Crystal & Symmetry & System & Functional & Remark & net magnetic moment μ [Bohr magnetons per atom] & observed \\
\hline
hexagonal NbMo₂Se₄Te₂ & P-6m2, no. 187 & ε = +1.6% along [11-20], all other strain components zero & HSE06+D3(BJ) & - & 0.09 & - \\
orthorhombic TiCr₂NbO₈ & C222, no. 21 & - & DFT (PBEsol) & - & 0.42 & - \\
trigonal TaRuAgO₆ & P312, no. 149 & - & DFT (PBEsol) & - & 0.19 & - \\
tetragonal Cd₄MnS₄Se & I-4, no. 82 & ferromagnetic (110) sheets with alternating magnetization & HSE06 hybrid DFT & - & 0.00 & - \\
inverse Heusler Mn₂CoAl & - & - & r2SCAN meta-GGA & - & 2.00 & net moment 0.482 μB/atom (on a polycrystal) \\
Co7Al & Fm-3m & - & WC & - & 1.27 & - \\
orthorhombic Fe₇Ni & Pmmm, no. 47 & biaxially strained by -0.75% in the (001) plane & r2SCAN meta-GGA & - & 2.47 & - \\
Sr2NiO3I & P4/nmm & - & rMGGAC & - & 0.15 & - \\
CoPt2 & I4/mmm & +2% biaxial strain in the (001) plane, other dimensions held & DFT (PBEsol) & - & 0.88 & - \\
orthorhombic Co₂Se & Cmcm, no. 63 & cell parameters taken from Co₂Te & r2SCAN+rVV10 & - & 1.08 & - \\
orthorhombic TaRhCoPt & Pmmm, no. 47 & ε = +1% along [001], all other strain components zero & DFT-LDA & - & 0.08 & - \\
hexagonal chromium(II) sulfide & P6₃/mmc, no. 194 & - & r2SCAN+SOC & not the ground state & 1.99 & - \\